According to vdW-DF-cx, Ge substituting for B in Ag2B2MnO6 (R-3) (1 in 8) has a total spin magnetic moment of the cell of 13 μ_B and a largest local magnetic moment (spin contribution) of 3.607 μ_B. At the DFT-PBEsol level, the (100) surface plane of BLaNNi (P4/nmm) (thickness t = 3.7 Å) shows an electron work function of 2.81 eV. At the vdW-DF-cx level, Ag5In4PdSc2 (I4mm) (remark: doubtful: it includes the strain energy of another functional's geometry) shows a formation energy referenced to the P4/mmm phases of In2ScPd3 and In2ScAg3 of -14.37 meV atom⁻¹. According to DFT-PBEsol, N substituting for O (5-fold site) in MgCu2O3 (Pmmn) (16.7% N) has a lattice parameter a of 3.966 angstrom, a b of 9.312 angstrom, a unit-cell parameter c of 3.213 angstrom, an average bond length at the dopant site (5 nearest neighbors) of 2.057 angstrom and a relative change in volume per atom of -0.734 %. At the r²SCAN+rVV10 level, a 2D sheet of CoFeIP (Pmm2) (N = 3 layers) (remark: doubtful) shows an electron work function of 3.07 eV. At the DFT-r2SCAN level, a neutral gallium-on-aluminum antisite defect (GaAl) in AlGa3P3Sb (Amm2) (32 atoms per supercell) shows an avg. 1NN radial relaxation around the defect (+ outward, − inward) of -0.006 angstrom and a displacement d_max of the most displaced host atom of 0.016 angstrom. According to HSE12s, a neutral tungsten-on-molybdenum antisite defect (WMo) (site 1 of 2) in a sheet of Mo2S10W3 (30 atoms per supercell) has a theoretical largest energy gap near the Fermi level of 2.180 eV and a theoretical ε(lowest unoccupied) − ε(highest occupied) of 2.180 eV. According to DFT-PBEsol, a neutral missing silver atom (VAg) (13-fold site) in Ag4La3Mg (P4/mmm) (vs. pure elements, 32 atoms/cell) (remark: doubtful: the cell's symmetry or starting geometry may have kept it from a lower structure) has an E_form of 0.94 eV. At the DFT-PBEsol level, a neutral missing oxygen atom (VO) (site 4 of 6) in FeLaO6SnSr (Pc) (40 atoms per supercell) (remark: not the ground state) shows a theoretical ε(lowest unoccupied) − ε(highest occupied) of 0.000 eV. According to DFT-HSE06, the (010) surface plane of CdS4Zn3 (Cm) (thickness t = 9.6 Å) has a theoretical direct band gap of 3.344 eV. Experiment gives Cd0.25Zn0.75S (alloy, P63mc) a band gap of 3.2 eV (film, optical absorption). According to HSEsol, the (100) surface plane of AuBaMg2Si (I4mm) (thickness t = 9.1 Å) has an electron work function of 3.15 eV. According to DFT-HSE06, Ba2O8Zr3 (C2/m) has a V/N of 16.5 A^3/atom.